{"compound": "ordered Ga0.25Al0.75Sb", "space_group": "No. 160", "method": "r2SCAN", "unit-cell parameter a [Å]": 4.361, "c [Å]": 42.72, "mass density [g/cm3]": 4.515, "average nearest-neighbor distance [Å]": 2.667}
{"compound": "Cd2Be2STe3", "space_group": "No. 156", "method": "HSE06", "ΔHf [eV/atom]": -0.42}
{"compound": "ordered Cd0.6Zn0.4Te", "space_group": "No. 119", "method": "PBEsol", "Debye temperature from elastic constants [K]": 181.3}
{"compound": "TaGe", "space_group": "No. 109", "method": "HSE06", "ΔHf [eV/atom]": -0.06}
{"compound": "BaAgP", "space_group": "P63/mmc", "method": "r2SCAN", "elastic stiffness constant C33 [GPa]": 81.81, "elastic stiffness constant C44 [GPa]": 31.97, "Poisson's ratio from the Hill-averaged bulk and shear moduli": 0.237, "polycrystalline P-wave velocity [km s⁻¹]": 4.218, "polycrystalline shear wave velocity [km s⁻¹]": 2.476, "Debye temperature from elastic constants [K]": 275.4}
{"compound": "NaRbZnS2", "space_group": "No. 156", "method": "PET-OMat-S (machine-learned potential)", "ΔHf [eV/atom]": -0.85}
{"compound": "Fr2CdH4", "space_group": "No. 139", "system": "+5.4% shear strain between [001] and [110]", "method": "HSE06", "average nearest-neighbor distance [Å]": 2.350, "min. H–1NN distance [Å]": 1.926, "largest H–ligand distance in the first coordination shell [Å]": 2.243}
{"compound": "InGaAl4P2As4", "space_group": "No. 8", "method": "PBEsol", "remark": "without LO-TO splitting", "highest Γ-point phonon frequency [1/cm]": 430}
{"compound": "LaPbO2Cl", "space_group": "No. 11", "method": "HSE06", "ΔHf [eV/atom]": -2.42}
{"compound": "SrMgZn2H4F4", "space_group": "No. 65", "method": "mBEEF", "conduction-band effective mass [m_0]": 0.43}
{"compound": "ordered CaBr3.5Cl0.5", "space_group": "No. 1", "method": "r2SCAN", "volume [A^3/atom]": 31.3}
{"compound": "In3GaAs3Sb", "space_group": "Pm", "method": "HISS+SOC", "computed bandgap energy [eV]": 0.23}
{"compound": "Sr2Au2AsP", "space_group": "No. 38", "method": "PET-OMat-S (machine-learned potential)", "energy of mixing ΔE_mix (reference states: SrAuP and SrAuAs, both in space group Cmc21) [meV atom⁻¹]": 1.547}
{"compound": "Ag2CuAsO4", "space_group": "P1", "method": "SevenNet-0 (machine-learned potential)", "volume [A^3/atom]": 14.3}
{"compound": "hexagonal TaB2", "experimental value": "volume 8.93 Å³/atom (diffraction)", "method": "HSE06", "volume [A^3/atom]": 9.1}
{"compound": "Mg2ZnY2Mn", "space_group": "No. 107", "method": "AM05", "computed bandgap energy [eV]": 0.00}
{"compound": "Z-phase TaCrN", "space_group": "P4/nmm", "system": "-0.75% biaxial strain in the (001) plane", "method": "PBEsol", "volume [A^3/atom]": 10.7}
{"compound": "SnTe2", "space_group": "No. 194", "method": "rVV10", "density of states within about 0.2 eV of the Fermi energy [states/eV per atom]": 0.683}
{"compound": "HfTiSi", "space_group": "No. 129", "method": "r2SCAN", "volume [A^3/atom]": 17.1}
{"compound": "CdLaYAl", "space_group": "No. 216", "method": "LAK", "volume [A^3/atom]": 28.2}
{"compound": "MnRh2Ga", "space_group": "Fm-3m", "system": "+0.75% uniaxial strain along [001]", "method": "LDA+SOC", "density of states within about 0.2 eV of the Fermi energy [states/eV per atom]": 0.619, "maximum local spin moment [μB]": 3.288, "largest magnitude of the atomic orbital moment μL [μB]": 0.037}
{"compound": "Ru3Mo3N4", "space_group": "No. 99", "system": "on the lattice of Nb3Mo3N4", "method": "PBEsol", "average nearest-neighbor distance [Å]": 2.094, "mean Ru-site bond distance (CN = 5) [Å]": 2.169}
{"compound": "ZnRuGa", "space_group": "Cmcm", "method": "PBEsol", "bulk resistivity at room temperature [uOhm cm]": 41.6}
{"compound": "LaYCu2S4", "space_group": "P-3m1", "system": "+0.75% biaxial strain in the (11-20) plane", "method": "PBEsol", "E(ε) − E(0) [meV atom⁻¹]": 1.010, "half-trace of the in-plane stress tensor (compression negative) [GPa]": 0.809}
{"compound": "β-MoSi2", "space_group": "No. 180", "experimental value": "MoSi2 (I4/mmm): formation enthalpy -131.9 kJ/mol (298 K)", "method": "r2SCAN", "ΔHf [eV/atom]": -0.44}
{"compound": "NaAgF6", "space_group": "No. 148", "method": "r2SCAN", "minimum optical phonon frequency ω_min at the Γ point (imaginary modes negative) [1/cm]": 93.17, "mean electronic dielectric constant ε∞": 2.717, "n_avg (long-wavelength limit, mean over directions)": 1.648}
{"compound": "V3MoSe2Te6", "space_group": "No. 156", "system": "on the lattice of W3MoSe2Te6", "method": "r2SCAN+rVV10", "average nearest-neighbor distance [Å]": 2.650, "mean V-site bond distance (CN = 6) [Å]": 2.630}
{"compound": "Ba2IrZnN", "space_group": "No. 123", "system": "+1% uniaxial strain along [110]", "method": "r2SCAN", "volume [A^3/atom]": 25.5}
{"compound": "TaNbWCu3", "space_group": "No. 6", "method": "PET-OMat-S (machine-learned potential)", "incompressibility [GPa]": 182}
{"compound": "Cs2RbPF6", "space_group": "Fm-3m", "method": "HSE12s+SOC", "computed minimum vertical band gap [eV]": 5.328, "directionally averaged hole effective mass (harmonic mean) [m_0]": 1.829, "Hill shear modulus [GPa]": 12.20, "Hill-averaged Young's modulus [GPa]": 32.61, "elastic stiffness constant C11 [GPa]": 61.92, "elastic stiffness constant C12 [GPa]": 18.75}
{"compound": "marcasite-type FeSe2", "space_group": "No. 58", "experimental value": "volume 16.52 Å³/atom (198 K, diffraction)", "method": "r2SCAN", "volume [A^3/atom]": 16.4}
{"compound": "TaRh2Ru", "space_group": "No. 123", "method": "HSE06", "remark": "doubtful: it includes the strain energy of another functional's geometry", "ΔHf [eV/atom]": -0.64}